At the HSE06 level, quartz-type BAsO4 (P3121) shows a calculated least direct gap of 6.67 eV.

According to HSE06, mercury(II) oxide (Cmcm, orthorhombic) has a calculated band gap of 2.84 eV. In the lab, HgO (Pnma) shows a band gap of 1.9 eV (powder).

At the r2SCAN level, Rb2NaCuF6 (Fm-3m, cubic) shows a density of 4.23 g/cm³ and a cohesive energy of 3.77 eV/atom.

According to r2SCAN+U, LiV3O6 (P1, triclinic) has a density of 4.39 g/cm³ and an energy above competing phases of 46 meV/atom.

At the a learned potential, on a structure that the potential relaxed and DFT didn't level, Na7Mn2Cl9F2 (C2/m, monoclinic) shows a volume by a learned potential, on a structure that it relaxed and DFT didn't of 21.32 Å³ per atom, a formation energy by a learned potential, on a structure that it relaxed and DFT didn't of -2.160 eV per atom and an energy above rivals by a learned potential, on a structure that it relaxed and DFT didn't of 38 meV per atom.

According to r2SCAN, cubic perovskite BaPaO3 has a formation energy of -3.45 eV/atom.

According to r2SCAN, Li7P5 (I-42m) has a calculated band gap of 1.23 eV.

At the r2SCAN+U level, Fe5Ti3O12 (P1, triclinic) shows a formation energy of -2.36 eV/atom.

At the r2SCAN level, LiGeBO4 (I2_12_12_1, orthorhombic) shows a density of 4.14 g/cm³, an energy above competing phases of 119 meV/atom and a cohesive energy of 5.43 eV/atom.

At the r2SCAN level, Ra2SrMoO6 (C2/m, monoclinic) shows a volume of 16.3 Å³/atom.

At the r2SCAN+D4 level, Hg3Al2Cl8 (P-1) (anion: Cl) shows an energy of hydrolysis to HCl of -0.53 eV per H₂O.

At the r2SCAN level, K2Mn4GeS3 (Amm2, orthorhombic) shows a formation energy of -0.90 eV/atom.

At the r2SCAN+D4 level, 4H-cadmium iodide (P6_3mc, hexagonal) shows a formation energy of -0.72 eV/atom. As measured, CdI2 (phase not stated) has a formation enthalpy of -48.6 kcal/mol (298 K).

According to r2SCAN, BC2N (R3m) has a volume of 5.8 Å³/atom.

According to r2SCAN, Mn3Sb2As (Cmcm, orthorhombic) has a density of 6.63 g/cm³, an energy above competing phases of 17 meV/atom, a cohesive energy of 3.23 eV/atom and a states at Fermi level of 0.42 per eV per atom.

At the r2SCAN+rVV10 level, RhSeCl (P6_3mc, hexagonal) shows an exfoliation energy of 19.5 meV/Å².